Simulation summary

tetragonal Li2Cu2TiS4 [I-42m], neutral sulfur vacancy defect, 36-atom cell, from the pure elements by DFT (PBEsol) -> E_form 3.91 eV
monoclinic NiFe [P2/m] by r2SCAN meta-GGA -> net spin moment 1.78 μB per atom; vs measured: Fe0.5Ni0.5 (alloy, Fm-3m): saturation moment per atom 1.69 μB (experimental value quoted from Swartzendruber et al.)
tetragonal Li2HgSiSe4 [I-42m], (100) facet, 14.3 Å film by EV93 -> EA 3.65 eV
orthorhombic HfSc5Rh4In6 [Amm2] by DFT (PBEsol) -> volume 19.2 Å3/atom
monoclinic W3Mo4 [C2/m], (110) facet, 8.6 Å film by DFT (PBEsol) -> D(E) averaged from about 0.2 eV below to about 0.2 eV above E_F 0.842 states/eV per atom
cubic PbS2 [Pa-3] by r2SCAN meta-GGA -> D_calc 5.428 g/cm^3, mean nearest-neighbor separation 2.377 Å, unit-cell edge length a 6.924 Å, mean separation ⟨d⟩ between sulfur and its 3 closest neighbors 2.682 Å
rhombohedral Ca2HgI4 [R-3m], 2D form, 1 layer by SCAN+rVV10 -> IP 6.57 eV
monoclinic Sn5Ge3Si4 [Pm], phosphorus on the tin site (site 5 of 5), 1 in 10 by DFT-LDA (remark: doubtful: it includes the strain energy of another functional's geometry) -> ΔE_sub 0.09 eV
tetragonal Sc2Ti2Sn2O [I4/mmm] by DFT (PBEsol) -> ΔE_f -1.26 eV atom⁻¹
orthorhombic Ti3AuAl2 [Cmmm], (010) facet, 17.6 Å film by HSE06 hybrid DFT -> D(E) averaged from about 0.2 eV below to about 0.2 eV above E_F 0.666 states/eV per atom
FrCrSe2, (11-20) thin film, about 8 Å thick (on the ordered crystal's own axes), with Cs for the outermost Fr by DFT (PBEsol) -> IP 2.94 eV
orthorhombic BiSeI [Pnma], (010) facet, 4.2 Å film by DFT (PBEsol) -> IP 6.06 eV; vs measured: BiSeI (Pnma): ionisation energy 6.3 eV (approximate; BiOI contamination observed on sample surface)
trigonal SrIr2P2 [P32], iron on the iridium site (site 1 of 2), 1 in 18 by M06-SX -> M_tot per cell 1 μ_B, maximum local spin moment 2.424 μ_B
trigonal RbScHgBr6 [P312], (11-20) facet, 7.1 Å film by HSEsol -> EA 4.06 eV
tetragonal Pd4Ag5 [I4/mmm], (001) facet, 4.0 Å film by HSE06 hybrid DFT -> calculated band gap 0.00 eV
monoclinic Zr4SeS3 [C2] by SevenNet-0+D3(BJ) (machine-learned potential) -> S-wave velocity of the polycrystalline material 2.837 km/s, Debye temperature Θ_D from the average sound velocity 360.7 K